Simulation summary

hexagonal Ta4GaAlC2 (space group P-6m2) / PET-OMAD-S (machine-learned potential) / atomic volume: 14.1 Å³ per atom
K2NaIrH6 (space group Fm-3m), Ti substituting for Ir, 1 in 4 / DFT (r2SCAN) (remark: doubtful: the run may have ended in a false, metastable or unconverged electronic or spin state) / energy of substitution: 2.15 eV
monoclinic NaLa2RuO6 (space group P21/c) / optB88-vdW (remark: not the ground state) / maximum site-projected spin moment: 1.819 μ_B [observed: ordered moment 1.87 μB (monoclinic double perovskite, for Ru, 4 K, neutron powder diffraction)]
karrooite (magnesium dititanate), Cu_Ti, 12.5% Cu-doped / DFT (r2SCAN) / lattice parameter a: 3.758 Å / b-axis length: 9.698 Å / cell length c: 9.917 Å / average nearest-neighbor distance at the 6-coordinate dopant site: 1.945 Å / ΔV_atom/V_atom: -0.464 %
rhombohedral BaMgS2O8 (space group R-3) / DFT (LDA) / calculated max. energy gap near EF: 6.022 eV / calculated occupied-unoccupied gap: 6.022 eV
cubic Cs2MgFeC6N6 (space group Fm-3m), Vac_N^0, cell size N_atoms = 32 / WC / cell spin magnetic moment: 1 μ_B / maximum site-projected spin moment: 0.764 μ_B
monoclinic IrBi2 (110) (space group C2/m), film thickness 7.8 Å / TM (remark: doubtful: it includes the strain energy of another functional's geometry) / surface energy: 1.08 J/m^2
K2TlAsCl6 (space group R3), Sr substituting for K (site 1 of 2), 1 in 6 / DFT (r2SCAN) / cell spin magnetic moment: 1 μ_B / maximum site-projected spin moment: 0.432 μ_B
trigonal MgHgCdTe3 (space group P3m1) / DFT (r2SCAN) / lattice parameter a: 4.624 Å / cell length c: 22.59 Å
trigonal In2Ga2PSb3 (space group P3m1) / DFT (r2SCAN) / calculated bandgap energy: 0.00 eV
monoclinic CsHF (space group C2/m), Vac_H^0, 24 atoms per supercell, pure elements as reference / DFT-PBEsol / defect formation enthalpy ΔHf: 1.96 eV
monoclinic Ga2NP (010) (space group Cm), film thickness 5.3 Å / DFT (LDA) / calculated bandgap energy: 0.98 eV
Cu3Au-type Sc3In, Vac_Sc^0, 32-atom host supercell, Sc-rich regime / DFT-PBEsol / defect formation enthalpy ΔHf: 1.37 eV
monoclinic In6AlP2As5 (space group Cm), In_P^0 (next to 4 In), 42 atoms per supercell, pure elements as reference / PET-OMat-S (machine-learned potential) / defect formation enthalpy ΔHf: 2.04 eV
La3CoBi (space group R-3m), Si substituting for Bi, 1 in 7 / DFT (r2SCAN) / energy of substitution: 1.49 eV
La3Y2Au3, (001) thin film, around 11 Å in thickness, indices relative to the ordered structure's axes / MS-B86bl / average DOS within approximately ±0.2 eV of the Fermi level: 1.367 states/eV per atom
Nb2RhS6, Vac_Rh^0 in a sheet, cell size N_atoms = 45 / r²SCAN+SOC / WF: 6.18 eV
hexagonal RuCu (11-20) (space group P-6m2), film thickness 7.8 Å / SOGGA (remark: doubtful) / average DOS within approximately ±0.2 eV of the Fermi level: 1.321 states/eV per atom
triclinic Sc3Pd7 (space group P-1), Zn_Pd (site 4 of 4), site fraction 1/21 / DFT-PBEsol / energy of substitution: 0.20 eV
FePd8 (space group I4/mmm), (110) surface, 11.6 Å film / DFT-PBEsol / average DOS within approximately ±0.2 eV of the Fermi level: 1.113 states/eV per atom / spin polarisation near the Fermi level: -17.25 % / maximum site-projected spin moment: 3.367 μ_B
monoclinic V4W5 (010) (space group C2/m), film thickness 4.3 Å / DFT (r2SCAN) / average DOS within approximately ±0.2 eV of the Fermi level: 1.358 states/eV per atom
monoclinic In3Au2Sb5 (space group C2/m) / DFT-PBEsol / atomic volume: 25.5 Å³ per atom
tetragonal CsAgBr2 (001) (space group P4/nmm), film thickness 10.1 Å / GW (G0W0 from PBEsol) / calculated bandgap energy: 3.87 eV
tetragonal Ti3Cu2 (110) (space group I4/mmm), film thickness 8.7 Å / DFT-PBEsol / WF: 4.30 eV